Calculated properties

At the DFT-r2SCAN level, NiPt2Zn4 (space group R-3m, No. 166) shows an unscreened intraband plasma energy of 6.11 eV, a lowest unscreened intraband plasma energy over electric-field directions of 5.64 eV, a lowest plasmon frequency of 13.71 eV, a plasmonic quality factor −ε_1/ε_2 at 633 nm of 0.80, an α_s (opaque sample) of 31 % and a light transmittance τ_v of a 10 nm layer of 32 %.
At the DFT-r2SCAN level, SrHfF6 (space group Fm-3m) shows an average volume per atom of 21.6 Å³ per atom. Measurements on SrHfF6 (P21/c) find a volume of 15.94 Å³/atom (293 K, diffraction).
According to r²SCAN shifted to the HSE06 gap, Ba2Ge5Si3O18 (space group P-6, No. 174) has a static refractive index n(0) of 1.68, a high-frequency relative permittivity of 2.83, a real refractive index (589 nm) of 1.70, a birefringence in the long-wavelength limit of 0.007, a birefringence at 589 nm of 0.007 and a V-number of 61.
According to DFT-r2SCAN, Sc4FeIr3 (space group I4/mmm, No. 139) has a bulk modulus of 154 GPa.